First-principles data

## α-quartz germanium dioxide in P3221
PBEsol results
lowest optical phonon frequency at Γ (imaginary shown as negative): 120.4 1/cm
mean high-frequency relative permittivity: 3.176
long-wavelength index of refraction (isotropic average): 1.782
extraordinary minus ordinary refractive index: 0.033
lab value: refractive index 1.735 (quartz), size of the birefringence 0.04 (hexagonal); GeO2 (P42/mnm): electronic permittivity 4.4 (along c)

## B1 strontium sulfide, +3% axial strain in the [001] direction
PET-MAD-S 1.6 (machine-learned potential) results
lowest optical phonon frequency at Γ (imaginary shown as negative): 147.4 1/cm

## AlIn3 in Pm-3m
PBEsol results
lowest optical phonon frequency at Γ (imaginary shown as negative): 52.30 1/cm

## tantalum disulfide, 2D slab
PBEsol results
lowest optical phonon frequency at Γ (imaginary shown as negative): 226.6 1/cm

## Cd3Se2Te in P3m1
bond-order (force field) results
lowest optical phonon frequency at Γ (imaginary shown as negative): 46.31 1/cm

## antiperovskite Ca3PbO
PBE+D3 results
lowest optical phonon frequency at Γ (imaginary shown as negative): 101.3 1/cm

## Be2Ge in Fm-3m, +1.5% biaxial strain parallel to (110)
MACE-MPA-0 (machine-learned potential) results
lowest optical phonon frequency at Γ (imaginary shown as negative): 264.8 1/cm

## Sn2ZrTiO6 in P4mm
LDA results
lowest optical phonon frequency at Γ (imaginary shown as negative): -74.56 1/cm
mean high-frequency relative permittivity: 7.147
long-wavelength index of refraction (isotropic average): 2.673

## wurtzite cadmium sulfide, +1% biaxial strain parallel to (10-10)
vdW-DF-cx results
lowest optical phonon frequency at Γ (imaginary shown as negative): 32.76 1/cm

## InCuGa2O4 in P-6m2
SevenNet-l3i5+D3(BJ) (machine-learned potential) results
lowest optical phonon frequency at Γ (imaginary shown as negative): 29.03 1/cm

## NaSr2SiI in P4mm, +6.75% shear deformation between [100] and [001]
PET-MAD-S 1.6 (machine-learned potential) results
lowest optical phonon frequency at Γ (imaginary shown as negative): 41.92 1/cm

## RbSrFe4As4 in C2/m
SevenNet-l3i5 (machine-learned potential) results
lowest optical phonon frequency at Γ (imaginary shown as negative): 63.45 1/cm

## titanium aluminide in P-6m2
PET-OMat-S (machine-learned potential) results
lowest optical phonon frequency at Γ (imaginary shown as negative): 202.0 1/cm

## TaP in P-6m2, +1.2% biaxial strain in the (0001) plane
PET-OMat-S (machine-learned potential) results
lowest optical phonon frequency at Γ (imaginary shown as negative): 330.6 1/cm

## Ni3Fe4 in C2/m
PBEsol results
lowest optical phonon frequency at Γ (imaginary shown as negative): -67.56 1/cm

## Pd3Ni3In2Sb2 in Pmm2
PET-OMat-S (machine-learned potential) results
lowest optical phonon frequency at Γ (imaginary shown as negative): 44.72 1/cm

## MgZrTa2O8 in Cm
SevenNet-0+D3(BJ) (machine-learned potential) results
lowest optical phonon frequency at Γ (imaginary shown as negative): 76.51 1/cm

## barium iodide in Pnma
PBEsol+D3 results
lowest optical phonon frequency at Γ (imaginary shown as negative): 27.19 1/cm

## Be2BiI in P3m1
PBE+D3(BJ) results
lowest optical phonon frequency at Γ (imaginary shown as negative): 36.69 1/cm

## sodium nitrite in Imm2, +1.6% [001] uniaxial strain, lateral dimensions fixed
BLYP+D3(BJ) results
lowest optical phonon frequency at Γ (imaginary shown as negative): 150.1 1/cm

## Ca2PI in R-3m, +2.4% axial strain in the [11-20] direction
PBE results
lowest optical phonon frequency at Γ (imaginary shown as negative): 57.06 1/cm
mean high-frequency relative permittivity: 5.898
long-wavelength index of refraction (isotropic average): 2.429

## MgCdZn2S4 in P3m1
PBE results
lowest optical phonon frequency at Γ (imaginary shown as negative): 41.00 1/cm

## potassium tetrachloropalladate(II) in P4/mmm, -0.75% biaxial strain parallel to (001)
PET-OMAD-S+D3(BJ) (machine-learned potential) results
lowest optical phonon frequency at Γ (imaginary shown as negative): 89.52 1/cm

## R8 silicon, -0.5% biaxial strain parallel to (0001)
SCC-DFTB (tight binding) results
lowest optical phonon frequency at Γ (imaginary shown as negative): 131.7 1/cm